First-principles data

r²SCANh run on Cs2ZnPo2 (space group C2/c) finished: calculated max. energy gap near EF = 2.272 eV, calculated occupied-unoccupied gap = 2.272 eV
hybrid DFT (HSE06) run on BaPdGa, (110) slab, thickness: approx. 10 Å, indexing: ordered cell, substitution: Ca for outermost Ba finished: electronic density of states near the Fermi level (within about 0.2 eV) = 0.511 states/eV per atom
DD-RSH-CAM run on beta-NaFeO2-type ZnGeN₂ finished: calculated max. energy gap near EF = 3.850 eV, calculated occupied-unoccupied gap = 3.850 eV; vs experimental value: band gap = 3.42 eV (powder)
hybrid DFT (HSE06) run on α-GeSe, silicon dopant on a germanium site (Si_{Ge}), 1 out of 16 (remark: doubtful: it includes the strain energy of another functional's geometry) finished: ΔE_sub = 0.46 eV
PET-OMat-S (machine-learned potential) run on cubic BAs, phosphorus dopant on a boron site (P_{B}), 1 out of 27 finished: ΔE_sub = 2.15 eV
HSEsol run on Hf₃Ir₂Au₃ (space group No. 189) (remark: doubtful) finished: electronic density of states near the Fermi level (within about 0.4 eV) = 0.366 states/eV per atom
PET-OMat-S (machine-learned potential) run on TiMnIrSn(110) (space group No. 216), 8.7 Å thick film finished: surface energy σ = 1.55 J m⁻²
DD-RSH-CAM run on ordered In₀.₆₂₅Ga₀.₃₇₅N (space group No. 6) finished: calculated max. energy gap near EF = 1.379 eV, calculated occupied-unoccupied gap = 1.379 eV
DFT (PBEsol) run on La₂AuCu(100) (space group No. 31), 9.3 Å thick film finished: surface energy σ = 1.03 J m⁻²
hybrid DFT (HSE06) run on GeF₂ (space group No. 19) finished: calculated max. energy gap near EF = 5.188 eV, calculated occupied-unoccupied gap = 5.188 eV
r²SCAN+rVV10 run on Sn2SbAsSTe4 (space group C2/m) (remark: doubtful: so small a gap may close between the k-points) finished: calculated VBM–CBM gap = 0.08 eV
DFT (PBEsol) run on SrIrNiZn (space group No. 160), neutral strontium vacancy (V_{Sr}), 32-site supercell, all Δμ = 0 relative to the elemental phases finished: formation energy E_f = 2.99 eV
DFT (r2SCAN) run on BaAuAl2Ge (space group I4mm), (100) surface, 13.3 Å film finished: WF = 3.44 eV
PET-OMAD-S (machine-learned potential) run on Sr₃Mg₂Au₃Sn(110) (space group No. 38), 8.2 Å thick film finished: surface energy σ = 0.77 J m⁻²
DFT (PBEsol) run on Sr₂CoTcO₆(100) (space group No. 87), 10.9 Å thick film (remark: not the ground state) finished: electronic density of states near the Fermi level (within about 0.2 eV) = 0.455 states/eV per atom, spin polarisation near the Fermi level = -96.65 %, maximum spin magnetic moment on a single atom = 2.276 Bohr magnetons
evGW@r²SCAN run on ordered In₀.₅Ga₀.₅As (space group No. 115), neutral indium on the gallium site (In_{Ga}), simulation box of 32 atoms finished: calculated max. energy gap near EF = 0.692 eV, calculated occupied-unoccupied gap = 0.692 eV; vs experimental value: In0.5Ga0.5As (alloy, F-43m): band gap = 0.72 eV (polycrystal, 300 K, direct, n = 5e16 to 2.5e18 cm-3, photoconductivity)
HSE06@PBE run on ordered In₀.₅Ga₀.₅P(112̄0) (space group No. 156), 8.0 Å thick film finished: ionization energy = 5.82 eV
DFT (r2SCAN) run on HfNb3C2N2 (space group Cm), neutral C vacancy (next to 2 Hf and 4 Nb), 32-atom cell finished: electronic density of states near the Fermi level (within about 0.4 eV) = 0.385 states/eV per atom
DFT (r2SCAN) run on BaHgSnS₄ (space group No. 40), niobium dopant on a tin site (Nb_{Sn}), 1 out of 4 finished: cell spin magnetic moment = 1 Bohr magnetons, maximum spin magnetic moment on a single atom = 0.453 Bohr magnetons
DFT (r2SCAN) run on Sc₃RuCo₂Sn₃ (space group No. 189), arsenic dopant on a tin site (As_{Sn}), 1 out of 9 finished: unit cell dimension a = 7.321 Å, lattice parameter c = 3.463 Å, avg. dopant–NN distance (12 neighbors) = 2.911 Å, relative variation of the volume per atom = -1.031 %
MS-PBEl run on UPO₄Cl(001) (space group No. 63), 7.0 Å thick film finished: net magnetic moment μ = 0.29 Bohr magnetons per atom
vdW-DF3-opt1 run on Mg2Rh (space group Cmcm), (010) surface, 13.6 Å film (remark: doubtful: it includes the strain energy of another functional's geometry) finished: surface energy σ = 1.32 J m⁻²
optB88-vdW run on Zr₃Pd₄P₄ (space group No. 71) finished: electronic density of states near the Fermi level (within about 0.4 eV) = 0.401 states/eV per atom
WC run on ordered In₀.₂₅Al₀.₂₅Ga₀.₅As₀.₅P₀.₅ (space group No. 6) finished: mixing enthalpy with respect to Pmm2 InGa₃As₂P₂ and Pmm2 InAl₃As₂P₂ = 0.479 meV per atom
PET-MAD-S 1.6 (machine-learned potential) run on rock-salt HgTe (space group No. 225) finished: polycrystalline longitudinal elastic wave velocity vl = 2.837 km s⁻¹, transverse elastic wave velocity in the polycrystal = 1.403 km s⁻¹, Debye temperature from elastic wave velocities = 153.7 K; vs experimental value: HgTe (F-43m): longitudinal speed of sound = 2.76 km/s (298 K), Debye temperature = 141.5 K
hybrid DFT (HSE06) run on wolframite-type MgWO₄ (space group No. 13), hafnium dopant on a tungsten site (Hf_{W}), 1 out of 8 finished: calculated max. energy gap near EF = 2.530 eV, calculated occupied-unoccupied gap = 2.070 eV, cell spin magnetic moment = 2 Bohr magnetons, maximum spin magnetic moment on a single atom = 0.813 Bohr magnetons; vs experimental value: undoped MgWO4 (P2/c): band gap = 4.95 eV (77 K, excitation threshold of thermally stimulated luminescence)
BEEF-vdW run on Fe6Co6NiPd (space group Amm2) (remark: doubtful: it includes the strain energy of another functional's geometry) finished: mixing enthalpy with respect to I4mm Fe₃Co₃Pd and I4mm Fe₃Co₃Ni = 14.12 meV per atom
hybrid DFT (HSE06) run on SrSbAsO6 (space group P312), (11-20) surface, 10.2 Å film finished: ionization energy = 8.30 eV
N12-SX run on Rb₂TiBr₄I₂(010) (space group No. 12), 3.7 Å thick film finished: ionization energy = 6.54 eV
MACE-MPA-0 (machine-learned potential) run on Cu₂Al₅ (space group No. 166), neutral aluminum on the copper site (Al_{Cu}), 49-atom host supercell, Al-rich regime finished: formation energy E_f = 0.13 eV
vdW-DF-cx run on bixbyite In₂O₃, manganese dopant on an indium site (Mn_{In}) (site 1 of 2), 1 out of 16 (remark: doubtful: it includes the strain energy of another functional's geometry) finished: ΔE_sub = 0.33 eV
hybrid DFT (HSE06) run on Hf3Co2Zn3 (space group P31m), neutral Zn vacancy, 24-atom cell finished: electronic density of states near the Fermi level (within about 0.4 eV) = 0.477 states/eV per atom